* TiW7 (Cmmm), Ta-for-W substitution (Ta_W) (site 1 of 4), 7.14% Ta: r²SCAN lattice constant a 3.174 Å, lattice constant b 4.499 Å, lattice constant c 17.96 Å, mean distance from the doped site to its 8 nearest neighbours 2.769 Å, change in volume per atom 0.687 %
* NiCu (P-6m2): GGA-PBEsol lattice constant a 2.464 Å, lattice constant c 4.094 Å, density 9.433 g/cm³, mean distance to the nearest neighbour 2.464 Å, shortest distance between two atoms 2.464 Å
* A15 Mo3Si: GGA-PBE lattice constant a 4.902 Å [measured: a = 4.893 Å (diffraction)]
* ordered Cd0.5Zn0.5TiO3 (R3), Ga-for-Zn substitution (Ga_Zn), 1 in 4: GGA-PBEsol lattice constant a 5.164 Å, lattice constant c 14.22 Å, mean distance from the doped site to its 6 nearest neighbours 2.055 Å, change in volume per atom -0.289 %
* ordered Hf0.75Zr0.25Se2 (P-3m1): PBE+D3(BJ) lattice constant a 3.722 Å, lattice constant c 24.27 Å
* LaP3O9 (C2221): r²SCAN lattice constant a 8.666 Å, lattice constant b 11.30 Å, lattice constant c 7.403 Å [measured: a = 8.648, b = 11.303, c = 7.397 Å (diffraction, on the paper's own axes)]
* gray selenium (Se): GGA-PBEsol (remark: doubtful: the k-mesh, or the interpolation on it, may be too coarse) lattice constant a 4.097 Å, lattice constant c 5.113 Å [measured: a = 4.368, c = 4.958 Å (trigonal chain structure, x-ray diffraction)]
* Li2O (Fm-3m): GGA-PBE lattice constant a 4.627 Å, density 2.004 g/cm³, mean distance to the nearest neighbour 2.003 Å, shortest distance between two atoms 2.003 Å [measured: a = 4.627 Å (diffraction), density = 2.02 g/cm³ (cubic, 298 K)]
* Ag2O4SnZn (P-3m1), Mg-for-Ag substitution (Mg_Ag), 12.5% Mg: GGA-PBEsol lattice constant a 3.219 Å, lattice constant c 12.44 Å, mean distance from the doped site to its 2 nearest neighbours 1.968 Å, change in volume per atom 0.378 %
* C4NbSi3 (P3m1): GGA-PBEsol lattice constant a 3.130 Å, lattice constant c 10.61 Å
* NbSn2 (Fddd), Sb-for-Sn substitution (Sb_Sn) (site 2 of 2), 12.5% Sb: GGA-PBEsol lattice constant a 5.578 Å, lattice constant b 9.817 Å, lattice constant c 19.13 Å, mean distance from the doped site to its 15 nearest neighbours 3.351 Å, change in volume per atom -0.424 %
* Al2CS (R3m), Ge-for-Al substitution (Ge_Al) (3-fold site), 7.14% Ge: GGA-PBE lattice constant a 3.442 Å, lattice constant c 18.33 Å, mean distance from the doped site to its 3 nearest neighbours 1.994 Å, change in volume per atom -0.219 %